DFT results

[GLLB-SC] AlB5As6 (Pm): theoretical direct gap E_g,dir = 1.162 eV
[HSE06@PBE] HfZrGe2O8 (P2): theoretical direct gap E_g,dir = 4.874 eV
[HSE06@PBE] 1T-HfS2, +2.4% biaxial strain in the (0001) plane, other dimensions held: theoretical direct gap E_g,dir = 2.840 eV
[HSE06@PBE] In4P3As (Cm), -0.5% biaxial strain in the (010) plane: theoretical direct gap E_g,dir = 1.056 eV
[GW (G₀W₀@PBE)] MgZnSe2 (P-4m2): theoretical direct gap E_g,dir = 2.678 eV
[HSE06@PBE] In4GaP5 (Imm2): theoretical direct gap E_g,dir = 1.476 eV [experimental value: Ga0.2In0.8P (alloy, F-43m): band gap 1.54 eV (single crystal, 300 K, direct, absorption)]
[PBE+D2] TiSi2O6 (C222), at 12 GPa: theoretical direct gap E_g,dir = 4.476 eV
[HSE] SrTi2PbO6 (P4/mmm), at 2 GPa: theoretical direct gap E_g,dir = 3.385 eV
[r²SCAN] Mo2S3Se, sheet, -2.4% biaxial strain in its plane: theoretical direct gap E_g,dir = 1.894 eV
[B3PW91] Sb2SSe2 (P3m1), at 3 GPa: theoretical direct gap E_g,dir = 0.822 eV [experimental value: Sb2SSe2 (alloy, Pnma): band gap 1.25 eV (nanostructure, optical absorption)]
[optB88-vdW] BN (Fmm2): theoretical direct gap E_g,dir = 4.457 eV [experimental value: BN (hexagonal (layered), P63/mmc): smallest direct gap 6.42 eV (film, 300 K, photocurrent excitation spectroscopy)]
[GW (G₀W₀@PBE)] lonsdaleite (C) (P63/mmc), +0.8% biaxial strain in the (0001) plane: theoretical direct gap E_g,dir = 6.513 eV [experimental value: unstrained C (diamond, Fd-3m): smallest direct gap 7.3 eV (298 K)]
[GGA-PBEsol] Li4AlGa3O8 (P1), +2.4% biaxial strain in the (001) plane: theoretical direct gap E_g,dir = 3.531 eV
[rSCAN] SiGe (R-3m): theoretical direct gap E_g,dir = 1.198 eV
[GW (G₀W₀@LDA)] NaMgAs (P4/nmm), at 2 GPa: theoretical direct gap E_g,dir = 1.888 eV
[PBE0] A-type Y2O3 (P-3m1), on the lattice of Gd2O3: theoretical direct gap E_g,dir = 6.629 eV [experimental value: unstrained Y2O3 (Ia-3): band gap 5.6 eV (approximate)]